trigonal ordered Ga0.5Al0.5P0.5Sb0.5 (P3m1); HSE06; calculated VBM–CBM gap: 0.00 eV
rucklidgeite (Bi2PbTe4), ultrathin sheet, 1L; LDA; electron affinity: 4.50 eV
BiSbI6, sheet; PBE (remark: doubtful: the cell and its end members may not have kept one structure); alloy formation energy referenced to the corresponding BiI3 and SbI3 sheets: 0.394 meV per atom
TiAl3O6 (R3); SevenNet-0 (machine-learned potential); bulk modulus: 198 GPa
monoclinic CaBa2B2O6(100) surface (C2/m), 8.4 Å thick; HSE06@PBE; calculated VBM–CBM gap: 4.45 eV
tetragonal Al3Zr; EAM (force field); cell volume per atom: 18.5 A^3/atom; vs experiment: volume 17.28 Å³/atom (diffraction)
trigonal Ta6C2N (P312), neutral C monovacancy (V(C)) (site 1 of 2), supercell size: 27 atoms, reference: pure elements; SCAN (remark: doubtful: it includes the strain energy of another functional's geometry); defect formation enthalpy ΔH_f: 2.64 eV
rock-salt LaS (Fm-3m); PBEsol; a-axis lattice constant: 5.803 Å; calculated density: 5.810 g/cm³; ⟨d_NN⟩: 2.902 Å; shortest interatomic distance d_min: 2.902 Å; vs experiment: a = 5.84 Å (rock-salt), density 5.61 g/cm³ (cubic, 298 K)
TaWS2Se2 (P3m1), neutral F interstitial, 24-atom cell; PBEsol (remark: doubtful); density of states within about 0.4 eV of the Fermi energy: 0.337 states/eV per atom
MnP-type CoP(100) surface, 10.0 Å thick; vdW-DF2; work function φ: 5.08 eV
rhombohedral RbAsF6(11-20) surface (R-3), 11.7 Å thick; PBE; γ_surf: 0.07 J m-2
C15 Al2Ca (Fd-3m), neutral O interstitial (O(i)), periodic cell with 24 atoms; PBEsol; largest atomic shift in the host crystal: 0.168 Å
orthorhombic SnHfO4(100) surface (Cmmm), 6.8 Å thick; HSE06@PBE; ionization potential (IP): 8.92 eV
trigonal VWS3Se (P3m1), neutral Se monovacancy (v(Se)), supercell size: 24 atoms, reference: pure elements; SevenNet-l3i5 (machine-learned potential) (remark: doubtful: it includes the strain energy of another functional's geometry); defect formation enthalpy ΔH_f: 1.85 eV
rhombohedral GaS (R-3m), ultrathin sheet, 3-layer; r²SCAN+D3(BJ); calculated direct gap E_g,dir: 2.391 eV; vs experiment: GaS (3-layer polytype, R-3m): band gap 2.55 eV (film, room-temperature photoluminescence)
hexagonal Co6MgSi6 (P6/mmm); RPBE (remark: doubtful: it includes the strain energy of another functional's geometry); E_f: -0.41 eV per atom